Simulation summary

When a neutral Se vacancy (site 3 of 3) in Y6ZnSe5 (C2/m) (36-atom cell) is calculated with DFT-PBEsol, the DOS near E_F (about ±0.4 eV) is 0.445 states/eV per atom. When Zr substituting for Nb in GdNbO4 (C2/c) (1 in 4) is calculated with hybrid DFT (HSE06), the calculated largest gap near E_F is 4.445 eV, the calculated gap between the highest occupied and lowest unoccupied levels is 0.321 eV, the net spin magnetic moment per cell is 27 Bohr magnetons and the maximum local spin moment is 6.935 Bohr magnetons. In the lab, GdNbO4 (C2/c) shows an optical gap of 4.93 eV (from a fit that allows for excitons, at an unstated temperature, by diffuse reflectance, on a powder). We ran hybrid DFT (HSE06) on the (110) facet of CsInBr₃ (Fm3̄m, cubic) (12.1 Å thin film) and found that its calculated minimum direct band gap is 1.525 eV. We ran hybrid DFT (HSE06) on the (101̄0) facet of MgZrAl (P6̄2m, hexagonal) (6.8 Å thin film) (remark: doubtful: it includes the strain energy of another functional's geometry) and found that its surface formation energy is 1.59 J/m2. We ran DFT-PBEsol on the (010) surface of Hg4ZnSe4Te (Imm2) (8.7 Å film) and found that its calculated minimum direct band gap is 0.491 eV. We ran DFT-PBEsol on the neutral Sc vacancy (VSc) (13-fold site) in Sc₈Se (P6̄2m, hexagonal) (27-atom host supercell) and found that its DOS near E_F (about ±0.4 eV) is 1.285 states/eV per atom. When a Ti atom occupying a Zr lattice site (TiZr) in ordered Hf₀.₅Zr₀.₅Ir₃ (P4/mmm, tetragonal) (1/4 substitution) is calculated with r²SCAN+SOC (remark: doubtful: it includes the strain energy of another functional's geometry), the ΔE_sub is 0.17 eV. When the neutral Ag vacancy (VAg) (8-fold site) in Sr₇Pd₂Ag₂ (Imm2, orthorhombic) (33-atom supercell, referenced to the pure elements) is calculated with hybrid DFT (HSE06) (remark: doubtful: it includes the strain energy of another functional's geometry), the E_f is 0.63 eV.